Computed values

the mercury zinc telluride HgZnTe2 (space group No. 115) ((001)-plane biaxial strain: +3%, cell clamped out of plane) was studied in HSE, where its calculated E_g equals 0.7 eV. Within GGA-PBEsol, the rubidium magnesium silver telluride RbMgAgTe2 (space group No. 119) is found to have a heat of formation of -0.8 eV atom⁻¹. LaAlSe2 (space group P21) (on the lattice of LaGaSe2) was studied in PET-MAD-S 1.6 (machine-learned potential), where its lowest ω_opt(Γ) (< 0 if imaginary) equals 66.19 cm⁻¹. the zirconium nickel silicide ZrNi2Si2 (space group No. 139) (+0.75% strain applied along the [001] axis) was studied in GGA-PBEsol, where its V/N equals 13 Å³ per atom. As measured, unstrained ZrNi2Si2 (I4/mmm) has a volume of 13.61 Å³/atom (diffraction). Within HSE, Sr2ZnBi2 intermetallic (space group No. 36) is found to have a ρ of 6.398 g/cm^3, an average distance from each atom to its closest neighbor of 3.063 Å, an a of 4.781 Å, a lattice constant b of 17.84 Å, a c-axis length of 8.014 Å and an average bond length from Zn to its 4 closest atoms of 2.905 Å. LaY2In intermetallic (space group No. 123) was studied in PET-MAD-S 1.6 (machine-learned potential), where its heat of formation equals -0.3 eV atom⁻¹. Cd2ZnSe3 (space group Cm) was studied in Stillinger-Weber (force field), where its V/N equals 26 Å³ per atom. Within HSE, SrCaCu2 intermetallic (space group No. 225) is found to have a lowest ω_opt(Γ) (< 0 if imaginary) of 58.67 cm⁻¹.